{"formula": "tetragonal Zn2SiGeP4", "sg": "I-4, tetragonal", "xc": "LDA", "directionally averaged hole effective mass (harmonic mean) [mₑ]": 0.268, "G_H [GPa]": 57.24, "Young's modulus E in the Hill approximation [GPa]": 142.5, "highest Γ-point phonon frequency of the simulation cell [1/cm]": 476.7, "energy relative to the composition-weighted average of ZnGeP2 and ZnSiP2 in their I-42d forms [meV/atom]": 0.032, "Poisson's ratio (Voigt–Reuss–Hill average)": 0.245}
{"formula": "tetragonal YB4(1 0 0) slab", "sg": "P4/mbm, tetragonal", "case": "10.6 Å film", "xc": "r²SCAN", "electron work function [eV]": 3.74, "experimental value": "YB4 (phase not stated): work function = 3.45 eV (1890 K, effective work function, approximate, thermionic emission)"}
{"formula": "rhombohedral Al4NiAg3", "sg": "R-3m, rhombohedral", "xc": "PBE", "mean density of states in a window of roughly ±0.4 eV centred on E_F [states/eV per atom]": 0.388, "highest Γ-point phonon frequency of the simulation cell [1/cm]": 301.3, "energy relative to the composition-weighted average of AlAg and AlNi in their R-3m forms [meV/atom]": 55.79}
{"formula": "Nb(1 1 0) slab", "case": "9.4 Å film", "xc": "LDA", "electron work function [eV]": 4.73, "experimental value": "work function = 4.63 eV ((110) face)"}
{"formula": "Mo2Co", "sg": "I4/mcm", "xc": "PBEsol", "lowest zone-center optical phonon frequency (negative if imaginary) [1/cm]": 109.8}
{"formula": "rhombohedral Ta4VC5", "sg": "R-3m, rhombohedral", "case": "Zr atom occupying a Ta lattice site (site 2 of 2), 1 in 16", "xc": "PBEsol", "mean density of states in a window of roughly ±0.4 eV centred on E_F [states/eV per atom]": 0.359}
{"formula": "2H-SnS2", "sg": "P-3m1", "case": "sheet, 4 layers", "xc": "LDA", "cleavage energy [J m⁻²]": 0.22}
{"formula": "2H-CuInO2(11-20) slab", "case": "5.0 Å film", "xc": "r2SCAN+D3(BJ)", "IP [eV]": 4.58}
{"formula": "Mn2SiGe", "sg": "P21", "case": "(100) surface, 13.8 Å film", "xc": "PBE", "net spin moment [μB per atom]": 0.73}
{"formula": "monoclinic Ni2Cu3Au3", "sg": "P2/m, monoclinic", "xc": "EAM (force field)", "v_t (polycrystal) [km/s]": 1.500, "Debye characteristic temperature from elastic data [K]": 211.1}
{"formula": "cubic NaTh3(1 1 1) slab", "sg": "Pm-3m, cubic", "case": "11.4 Å film", "xc": "PBEsol", "specific surface energy [J m⁻²]": 0.93}
{"formula": "TaW3S6Te2", "sg": "P3m1", "case": "neutral Te vacancy (next to 3 W), 36-atom cell", "xc": "PBE+D3(BJ)", "average outward breathing displacement of the defect's nearest neighbours [Å]": -0.077, "maximum host-atom displacement [Å]": 0.098}
{"formula": "LaRu2Si2", "sg": "I4/mmm", "case": "neutral Ru vacancy, 25-atom cell", "xc": "LDA", "mean density of states in a window of roughly ±0.4 eV centred on E_F [states/eV per atom]": 0.576}
{"formula": "SbAsO4", "case": "nanosheet", "xc": "r²SCAN", "remark": "doubtful", "directionally averaged hole effective mass (harmonic mean) [mₑ]": 0.870}
{"formula": "orthorhombic ordered In0.75Al0.25Sb", "sg": "Pmm2, orthorhombic", "xc": "MACE-MPA-0 (machine-learned potential)", "cell volume per atom [Å^3/atom]": 34.4}
{"formula": "monoclinic MgCd2ZnTe4", "sg": "Cm, monoclinic", "xc": "PBE", "separation of the closest pair of atoms [Å]": 2.682}
{"formula": "Ti3GeO8", "sg": "P2", "xc": "rigid-ion Morse (force field)", "energy relative to the composition-weighted average of GeO2 and TiO2 in their Pbcn forms [meV/atom]": 5.734}
{"formula": "hexagonal K2Be2AsP", "sg": "P-6m2, hexagonal", "case": "Ge atom occupying an As lattice site, 1 in 4", "xc": "PBEsol", "a-axis lattice constant [Å]": 3.794, "unit-cell parameter c [Å]": 10.34, "average of the 3 shortest interatomic distances from the doping site [Å]": 2.216, "relative variation of the volume per atom [%]": 0.700}
{"formula": "monoclinic InGa3As3Sb", "sg": "Cm, monoclinic", "xc": "r²SCAN", "remark": "doubtful: it includes the strain energy of another functional's geometry", "formation energy from the elements [eV atom⁻¹]": -0.35}
{"formula": "cubic ordered Sc0.75Ga0.25N", "sg": "Pm-3m, cubic", "xc": "PET-OMAD-S (machine-learned potential)", "formation energy from the elements [eV atom⁻¹]": -1.56}
{"formula": "rhombohedral GeBi2Te4", "sg": "R-3m, rhombohedral", "case": "nanosheet, 1 layer", "xc": "rev-vdW-DF2", "electron affinity χ [eV]": 4.38}
{"formula": "hexagonal HfZr3Nb4N8", "sg": "P-6m2, hexagonal", "xc": "r²SCAN", "cell volume per atom [Å^3/atom]": 11.2}
{"formula": "tetragonal Zn2GeS4(1 0 1) slab", "sg": "I-42m, tetragonal", "case": "9.3 Å film", "xc": "LDA", "IP [eV]": 6.37}
{"formula": "monoclinic ordered Hf0.5Zr0.5O2", "sg": "Pc, monoclinic", "case": "S atom occupying an O lattice site (site 4 of 4), 1 in 16", "xc": "HSE06@PBE", "calculated largest gap near E_F [eV]": 4.858, "calculated occupied-unoccupied gap [eV]": 4.858}